DFT results

crystal  space group  case  theory  remark  result  measured
C49 titanium disilicide  -  dilute S impurity  r²SCAN  -  E_sol(S_Si) 0.79 eV; ΔH_sol(S on Si site) at saturation 2.52 eV; volume change per S atom substituting for Si 2.8 Å³  -
Ba₃AlAs₃  Cmce, no. 64  neutral missing aluminum atom (v_Al)  r²SCAN  -  total magnetic moment change ΔM upon vacancy formation 0.00 μ_B  -
calcium pyrotantalate (Ca₂Ta₂O₇)  Fd3̄m, no. 227  (211)-oriented surface  r²SCAN  -  surface energy per unit area 1.79 J m-2  -
AgInTeSe  I2₁2₁2₁, no. 24  -  r2SCAN with spin-orbit coupling  -  r²SCAN-calculated overall uniaxial share of spin polarisation at the valence band edge 91 %; CBM spin splitting (r2SCAN) 0.000 meV; r2SCAN k-linear spin-splitting coefficient at the CBM 0.11 eV Å; relative weight of the Rashba component in the r2SCAN conduction-band-edge spin texture 0.00 %; r²SCAN single-axis weight of the spin polarisation at the bottom of the conduction band 73 %; overall uniaxial spin fraction at the conduction band minimum in r²SCAN 73 %  -
AgAlO2  P63/mmc  -  r²SCAN  -  E_f -2.18 eV atom⁻¹  -
SrCu2Ga  R-3m  (0001) surface  r²SCAN  -  non-dissociative NH₃ adsorption energy with the r2SCAN functional -0.63 eV  -
LiGaSe2  Pna21  -  r2SCAN+rVV10  -  mean atomic volume 23.1 A^3/atom  volume = 22.98 Å³/atom (diffraction)
Na5AuO3  C2/m  -  the study of doping limits (r2SCAN, against HSE06's band edges)  -  n-type Fermi-level limit below E_C 1.33 eV; p-type doping limit above the VBM 0.20 eV  -
PdAu₆  R3̄m, no. 166  (112̄0)-oriented surface  GGA-PBEsol  -  work function Φ 5.27 eV  -
Ag₂ZnIn₂S₅  Cm, no. 8  interstitial oxygen atom (Oᵢ)  the study of a defect (r2SCAN, against HSE06's band edges, with one trapped carrier's self-interaction removed)  -  defect formation energy E_f (E_F at midgap, most favorable chemical potentials) 1.64 eV; interstitial formation energy at mid-gap (elemental reference) -0.28 eV  -
B20 manganese monogermanide  -  -  r2SCAN, by a search for non-collinear orders  -  net magnetic moment (non-collinear calculation) 0.00 μB per formula unit  -
PbBiO₂Cl  Cmcm, no. 63  (010)-oriented surface  r²SCAN  -  ionization energy (IE) calculated with a semilocal XC functional 6.72 eV; semilocal EA 4.16 eV  -
LuZr₅Ge₄  Amm2, no. 38  (131)-oriented surface  the study of adsorption in HSE06+D4 (starting from r2SCAN's structures)  -  CO adsorption energy (HSE06+D4) -3.048 eV  -
Mg₇Sc₁₆VO₃₂  P4̄3m, no. 215  -  r2SCAN0  the magnetic order is undecided  net spin moment 0.05 Bohr magnetons per atom  -
Bi₂₅GaO₃₉  P1, no. 1  -  r²SCAN  -  mass density 9.16 g cm⁻³; E_hull (compound itself excluded from the hull) 3 meV atom⁻¹; cohesion energy 3.94 eV atom⁻¹  -
high-temperature clinoenstatite (MgSiO3)  C2/c  -  HSE  -  calculated minimum direct band gap 6.73 eV  MgSiO3 (enstatite, Pbca): band gap = 8.8 eV (300 K, normal-incidence specular reflectance)